DFT results

[DFT-r2SCAN] Pm3Al in P63/mmc (remark: 4f moments left out; the magnetic order is undecided): magnetic moment = 0.07 Bohr magnetons per atom
[DFT-r2SCAN] HfRh2Sn2 in Pmmn: magnetic moment = 0.00 Bohr magnetons per atom
[DFT-r2SCAN] LaAgSb2 in P4/nmm: magnetic moment = 0.00 Bohr magnetons per atom
[DFT-r2SCAN] Nb6OsAl in Pm-3: magnetic moment = 0.00 Bohr magnetons per atom
[r2SCAN+rVV10] HeBa3In2O6 in I4/mmm: magnetic moment = 0.00 Bohr magnetons per atom
[DFT-r2SCAN] HfNbC2 in R3m: magnetic moment = 0.00 Bohr magnetons per atom
[r2SCAN+rVV10] In4As3Te in I-42m: magnetic moment = 0.00 Bohr magnetons per atom
[DFT-r2SCAN] BeP2 in I41/amd: magnetic moment = 0.00 Bohr magnetons per atom
[r2SCAN+rVV10] Co5Ni in P-62m: magnetic moment = 1.58 Bohr magnetons per atom
[r2SCAN+rVV10] NaIn3As2Se2 in P-4m2: magnetic moment = 0.00 Bohr magnetons per atom
[DFT-r2SCAN] Hf3Al in P6_3/mmc: magnetic moment = 0.00 Bohr magnetons per atom
[DFT-r2SCAN] NiMn31N32 in I4/mmm: magnetic moment = 0.04 Bohr magnetons per atom
[DFT-r2SCAN] Nb2PdBe3 in P6_3/mmc (remark: the magnetic order is undecided): magnetic moment = 0.00 Bohr magnetons per atom
[DFT-PBEsol] NiAs-type NiBi: magnetic moment = 0.00 Bohr magnetons per atom
[DFT-r2SCAN] Bi2Ti4O11 in C2/m: magnetic moment = 0.00 Bohr magnetons per atom
[DFT-r2SCAN] Li60Ta11NbO60 in C2/m: magnetic moment = 0.00 Bohr magnetons per atom
[DFT-r2SCAN] MnPt5As in P4/mmm: magnetic moment = 0.68 Bohr magnetons per atom [measured: saturation moment per atom 0.5059 μB (tetragonal MgPt5As-type, powder, 1.8 K, field-dependent magnetisation)]
[r2SCANh] Cu8ScIn7Se8S8 in C2: magnetic moment = 0.00 Bohr magnetons per atom
[DFT-r2SCAN] C40 CrSi2: magnetic moment = 0.00 Bohr magnetons per atom
[r2SCANh] VBe16Ge15As32 in P-4 (remark: the magnetic order is undecided): magnetic moment = 0.02 Bohr magnetons per atom
[DFT-r2SCAN] ScInO3 in Ibca: magnetic moment = 0.00 Bohr magnetons per atom
[r2SCAN+rVV10] Rb2Sn2(NH3) in P2_1/c: magnetic moment = 0.00 Bohr magnetons per atom
[r2SCAN+rVV10] Sr3Ag2Sn3 in Cmcm: magnetic moment = 0.00 Bohr magnetons per atom
[DFT-r2SCAN] Y7V8AsO32 in I-4: magnetic moment = 0.00 Bohr magnetons per atom